{"formula": "C15 ZrFe₂", "sg": "Fd-3m, no. 227", "case": "uniaxial [110] strain of -2.25%", "xc": "PBE", "net spin moment [Bohr magnetons per atom]": 0.96, "lab value": "unstrained ZrFe2 (C15, Fd-3m): saturation moment per atom = 1.07 μB"}
{"formula": "B2 ScAg", "sg": "Pm-3m", "xc": "PBE", "B0 [GPa]": 81}
{"formula": "Rb₅Sr₂As₃", "sg": "I4/mmm, no. 139", "case": "same cell size and shape as K₅Sr₂As₃", "xc": "PBE", "⟨dNN⟩ [angstrom]": 3.396, "Rb-site bond distance averaged over the first neighbor shell [angstrom]": 3.710}
{"formula": "ordered RuGe₀.₂₅Si₀.₇₅", "sg": "R3, no. 146", "xc": "MACE-MPA-0 (machine-learned potential)", "B0 [GPa]": 171}
{"formula": "NbFeSb", "sg": "F-43m, no. 216", "case": "[001], [110] shear strain component = +4.5%", "xc": "GW (G₀W₀@PBE)", "calculated E_gap [eV]": 0.27, "lab value": "unstrained NbFeSb (F-43m): band gap = 0.51 eV (at an unstated temperature, from high-temperature transport measurements)"}
{"formula": "Nb3CP2", "sg": "P-3m1", "xc": "MACE-MPA-0 (machine-learned potential)", "volume [Å3/atom]": 14.6}
{"formula": "SbSI", "sg": "P21/m", "xc": "PBE+D3(BJ)", "lattice parameter along the a axis [angstrom]": 9.297, "lattice parameter b [angstrom]": 4.049, "c-axis lattice parameter [angstrom]": 10.09, "ρ [g/cm³]": 4.910, "⟨dNN⟩ [angstrom]": 2.723, "β (conventional cell) [°]": 90.95, "lab value": "SbSI (phase not stated): density = 5250 kg/m³ (273 K)"}
{"formula": "ordered Hf₀.₂₅Ti₀.₇₅Si", "sg": "P2₁/m, no. 11", "case": "P21/m site ordering, fraction of unlike pairs = 30%", "xc": "r2SCAN", "electronic density of states near the Fermi level (within about 0.4 eV) [states/eV per atom]": 0.354, "energy difference ΔE with respect to the Pm ordered configuration [meV/atom]": 3.057}
{"formula": "B2 CsAu", "case": "pressurized to 6 GPa", "xc": "PBEsol", "volume [Å3/atom]": 29.1, "lab value": "CsAu (Pm-3m) at ambient pressure: volume = 38.60 Å³/atom (293 K, diffraction)"}
{"formula": "TiNF", "sg": "F-43m, no. 216", "case": "same cell size and shape as HfNF", "xc": "rSCAN", "calculated lowest direct bandgap [eV]": 2.252}
{"formula": "ordered Ge₀.₂₅Si₀.₇₅C", "sg": "P3m1, no. 156", "xc": "PET-OMAD-S (machine-learned potential)", "remark": "without LO-TO splitting", "highest Γ-point phonon frequency [cm⁻¹]": 881}
{"formula": "ordered SrHf₀.₅Zr₀.₅O₃", "sg": "Pmm2, no. 25", "xc": "MACE-MPA-0 (machine-learned potential)", "minimum optical phonon frequency ω_min at the Γ point (imaginary modes negative) [cm⁻¹]": 44.55}